{"compound": "Ge2H6O2S", "space_group": "Cmcm, no. 63", "method": "HSE06+D3", "calculated direct band gap [eV]": 4.352, "harmonic average of the effective mass of holes over crystal directions [mₑ]": 1.564}
{"compound": "CO2", "space_group": "R-3m, no. 166", "system": "P = 1.5 GPa", "method": "PBEsol+D4", "calculated direct band gap [eV]": 7.546}
{"compound": "InSe", "space_group": "C2/m, no. 12", "system": "under biaxial strain of -1.5% in the (100) plane, other dimensions fixed", "method": "TASK", "calculated direct band gap [eV]": 2.293, "measured": "unstrained InSe (rhombohedral, R3m): smallest direct gap 1.35 eV"}
{"compound": "C24H22N2O4", "space_group": "P-1, no. 2", "method": "HSE06+D3(BJ)", "calculated direct band gap [eV]": 2.759, "harmonic average of the effective mass of holes over crystal directions [mₑ]": 2.815}
{"compound": "γ-TeO2", "system": "uniaxial strain ε = +1% along [001]", "method": "hybrid DFT (HSE06)", "calculated direct band gap [eV]": 4.601, "median optical transition energy [eV]": 8.244, "energy difference ΔE with respect to the unstrained lattice [meV atom⁻¹]": 0.059, "uniaxial stress σ (positive in tension) [GPa]": 0.370, "measured": "unstrained TeO2 (alpha-TeO2 (paratellurite), P41212): smallest direct gap 3.79 eV (powder, diffuse reflectance spectroscopy)"}
{"compound": "C7H6N4Te3", "space_group": "P-1, no. 2", "method": "GW (G0W0@PBEsol)", "calculated direct band gap [eV]": 2.459}
{"compound": "Mg2Ge2PSb3", "space_group": "C2", "method": "HSEsol", "calculated direct band gap [eV]": 1.123}
{"compound": "Sc2Al3BN6", "space_group": "R3, no. 146", "system": "under biaxial strain of +3% in the (0001) plane, other dimensions fixed", "method": "hybrid DFT (HSE06)", "calculated direct band gap [eV]": 4.514, "harmonic average of the effective mass of holes over crystal directions [mₑ]": 1.291}
{"compound": "YGaI2Cl2", "space_group": "P-1, no. 2", "system": "under biaxial strain of +2% in the (001) plane, other dimensions fixed", "method": "hybrid DFT (HSE06)", "calculated direct band gap [eV]": 2.665, "harmonic average of the effective mass of holes over crystal directions [mₑ]": 0.780}
{"compound": "BaSrInVO6", "space_group": "F-43m, no. 216", "system": "same cell size and shape as BaSrCoVO6", "method": "TM", "calculated direct band gap [eV]": 2.215}
{"compound": "C6H12Te2", "space_group": "P-1", "method": "HSE06+D3", "calculated direct band gap [eV]": 2.080, "harmonic average of the effective mass of holes over crystal directions [mₑ]": 2.420}
{"compound": "Rb2Na3Br5", "space_group": "C2/m, no. 12", "method": "RS-DDH", "calculated direct band gap [eV]": 6.839}
{"compound": "Na2SrSe2", "space_group": "P-3m1, no. 164", "method": "hybrid DFT (HSE06)", "calculated direct band gap [eV]": 3.324, "harmonic average of the effective mass of holes over crystal directions [mₑ]": 0.704}
{"compound": "HgMg3S4", "space_group": "R3m, no. 160", "method": "GAM", "calculated direct band gap [eV]": 1.576}
{"compound": "monoclinic Ag2CO3", "system": "uniaxial strain ε = +2% along [001]", "method": "DD-r2SCANH", "calculated direct band gap [eV]": 3.692}
{"compound": "La2PbI2", "space_group": "R-3m", "method": "HSE06+D3", "calculated direct band gap [eV]": 0.860, "median optical transition energy [eV]": 2.818}
{"compound": "Au2GeSe3", "space_group": "Cmc2_1, no. 36", "system": "under biaxial strain of +0.75% in the (100) plane", "method": "HSE06+D3(BJ)", "calculated direct band gap [eV]": 1.912}
{"compound": "LiBi4Ta3O14", "space_group": "C2/c, no. 15", "method": "hybrid DFT (HSE06)", "calculated direct band gap [eV]": 4.506, "measured": "band gap 3.5 eV (UV-visible spectra)"}
{"compound": "Ba2TiPbO6", "space_group": "P4/mmm, no. 123", "system": "same cell size and shape as Ba2TiRuO6", "method": "MS2", "calculated direct band gap [eV]": 1.773}
{"compound": "Ga4Se3S", "space_group": "P63mc", "system": "+2.4% uniaxial strain along [1-100]", "method": "DFT (LDA)", "calculated direct band gap [eV]": 0.661}
{"compound": "C14H4S12", "space_group": "P2_1, no. 4", "system": "-2.4% [100] uniaxial strain, lateral dimensions fixed", "method": "HSE06+D3", "calculated direct band gap [eV]": 2.161}
{"compound": "C11H8BrN3O", "space_group": "P-1, no. 2", "system": "P = 2 GPa", "method": "MN15-L", "calculated direct band gap [eV]": 2.588}
{"compound": "SnInSbTe4", "system": "free-standing 2D crystal", "method": "GW (G0W0@PBE)", "calculated direct band gap [eV]": 1.026}
{"compound": "Na2MnSiSe4", "space_group": "P-4, no. 81", "method": "TASK", "calculated direct band gap [eV]": 2.810}